{"compound": "CoSiGe", "space_group": "F-43m", "method": "HSE06 hybrid DFT", "average volume per atom [A^3/atom]": 13}
{"compound": "TaPd6Te", "space_group": "P4/mmm", "system": "neutral Pd on the Te site, 32-atom cell", "method": "r2SCAN meta-GGA", "N(E) within ~0.4 eV of EF [states/eV per atom]": 0.459}
{"compound": "Ca3Ir4Sn4(100) slab", "space_group": "I-43m", "system": "8.0 Å film", "method": "optB88-vdW", "remark": "doubtful: it includes the strain energy of another functional's geometry", "surface formation energy [J m-2]": 1.3}
{"compound": "AgNCO", "space_group": "P21/m", "method": "r2SCAN+D3(BJ)", "average volume per atom [A^3/atom]": 14, "experiment": "volume 14.89 Å³/atom (diffraction)"}
{"compound": "ordered In0.5Al0.5Bi(110) slab", "space_group": "I-42d", "system": "7.0 Å film", "method": "GGA-PBEsol", "remark": "doubtful", "E_vac − EF [eV]": 4.5}
{"compound": "H2MnOCl2", "space_group": "Pnma", "method": "DSH", "computed widest DOS gap near the Fermi level EF [eV]": 7.283, "computed energy gap between occupied and unoccupied states [eV]": 7.283, "maximum atom-resolved spin moment [Bohr magnetons]": 4.682}
{"compound": "PtZn3(100) slab", "space_group": "Pmmn", "system": "6.5 Å film", "method": "optB88-vdW", "N(E) within ~0.2 eV of EF [states/eV per atom]": 0.351}
{"compound": "Sc3GaAl2N6", "space_group": "P-3m1", "system": "neutral Sc-on-Ga antisite, 48-atom cell, from the pure elements", "method": "DFT-LDA", "remark": "doubtful: it includes the strain energy of another functional's geometry", "ΔEf [eV]": -3.9}
{"compound": "LaAuCu2", "space_group": "Cmcm", "method": "AM05", "remark": "doubtful: it includes the strain energy of another functional's geometry", "heat of formation [eV/atom]": -0.3}
{"compound": "CaPt4Ag", "space_group": "F-43m", "system": "neutral H interstitial, 24-atom cell", "method": "rev-vdW-DF2", "N(E) within ~0.4 eV of EF [states/eV per atom]": 0.538}
{"compound": "Lu6PS4", "space_group": "Cmcm", "method": "r2SCAN meta-GGA", "average volume per atom [A^3/atom]": 20}
{"compound": "V4GaGeC2(11-20) slab", "space_group": "P-6m2", "system": "5.9 Å film", "method": "HSE06 hybrid DFT", "computed E_gap [eV]": 0.0}
{"compound": "Au2GaSb(110) slab", "space_group": "I-42d", "system": "8.0 Å film", "method": "HISS", "remark": "doubtful: the cells may differ in a second way, such as a distortion that only some of them made, so their differences needn't come from the stated change", "E_vac − EF [eV]": 4.9}
{"compound": "ZrTaCo4", "space_group": "F-43m", "method": "WC", "remark": "doubtful: it includes the strain energy of another functional's geometry", "heat of formation [eV/atom]": -0.3}
{"compound": "HfZrAuAg", "space_group": "P4mm", "system": "neutral vacancy on the Hf sublattice, 32-atom cell", "method": "GGA-PBEsol", "N(E) within ~0.4 eV of EF [states/eV per atom]": 0.597}
{"compound": "ZrFeSb(10-10) slab", "space_group": "P63mc", "system": "11.2 Å film", "method": "r2SCAN meta-GGA", "average nearest-neighbor distance ⟨dNN⟩ [Å]": 2.668, "film thickness (nucleus to nucleus) [Å]": 10.28, "min. internuclear distance [Å]": 2.635}
{"compound": "Mg5Zn2O7", "space_group": "Immm", "method": "SevenNet-l3i5 (machine-learned potential)", "G_VRH [GPa]": 84.07, "polycrystalline Young's modulus (Hill) [GPa]": 212.5, "VRH Poisson's ratio": 0.264}
{"compound": "NbMo", "space_group": "Fd-3m", "method": "PET-OMat-S (machine-learned potential)", "remark": "without LO-TO splitting", "highest optical phonon frequency at Γ [cm⁻¹]": 249}
{"compound": "Co4GaSe8(001) slab", "space_group": "F-43m", "system": "15.0 Å film", "method": "r2SCAN meta-GGA", "average nearest-neighbor distance ⟨dNN⟩ [Å]": 2.343, "film thickness (nucleus to nucleus) [Å]": 12.89, "min. internuclear distance [Å]": 2.234}
{"compound": "Zr3GeN", "space_group": "Cmcm", "system": "O substituting for N, 1 in 6", "method": "TM", "remark": "doubtful: it includes the strain energy of another functional's geometry", "substitution energy E_sub [eV]": -1.7}
{"compound": "CeAgGe(11-20) slab", "space_group": "P63mc", "system": "4.5 Å film", "method": "GGA-PBEsol", "surface formation energy [J m-2]": 1.3}
{"compound": "Pt3Al", "space_group": "Pm-3m", "system": "Ge substituting for Pt, 1 in 24", "method": "r2SCAN meta-GGA", "length of lattice vector a [Å]": 3.889, "mean dopant-site bond length (CN = 12) [Å]": 2.745, "volume change per atom [%]": -0.029}
{"compound": "Ti6N2O", "space_group": "P-31m", "method": "PBEsol+DMFT", "max. long-lived d moment (PM state) [Bohr magnetons]": 0.111, "largest instantaneous d-shell moment m_inst [Bohr magnetons]": 1.550}
{"compound": "In2B2PAs3(010) slab", "space_group": "Cm", "system": "5.6 Å film", "method": "r2SCAN meta-GGA", "surface formation energy [J m-2]": 0.3}
{"compound": "ZrTiTe3", "space_group": "P21/m", "method": "PET-MAD-S 1.6 (machine-learned potential)", "bulk modulus [GPa]": 41}
{"compound": "ordered In0.5Ga0.5F3", "space_group": "R-3", "system": "Si-on-In substitution, 1 in 4", "method": "GAM", "computed widest DOS gap near the Fermi level EF [eV]": 4.054, "computed energy gap between occupied and unoccupied states [eV]": 0.000}
{"compound": "1T-SiTe2", "space_group": "P-3m1", "method": "HISS", "remark": "doubtful", "N(E) within ~0.4 eV of EF [states/eV per atom]": 0.248}
{"compound": "SrCO3", "space_group": "Ama2", "method": "mBJ", "computed widest DOS gap near the Fermi level EF [eV]": 6.808, "computed energy gap between occupied and unoccupied states [eV]": 6.808}
{"compound": "Au3Ag7(100) slab", "space_group": "C2/m", "system": "7.9 Å film", "method": "HSE06 hybrid DFT", "computed E_gap [eV]": 0.0}
{"compound": "YbAgO2", "space_group": "R-3m", "system": "neutral O interstitial, 28-atom cell, from the pure elements", "method": "MACE-MPA-0 (machine-learned potential)", "ΔEf [eV]": -0.2}
{"compound": "MoP2", "space_group": "Cmc21", "system": "vanadium-on-Mo substitution, 1 in 12", "method": "r2SCAN meta-GGA", "length of lattice vector a [Å]": 3.162, "lattice parameter b [Å]": 11.18, "c lattice constant [Å]": 4.989, "mean dopant-site bond length (CN = 7) [Å]": 2.456, "volume change per atom [%]": -0.446}
{"compound": "HfSn3O8", "space_group": "P2", "method": "TPSS", "remark": "doubtful: it includes the strain energy of another functional's geometry", "heat of formation [eV/atom]": -2.2}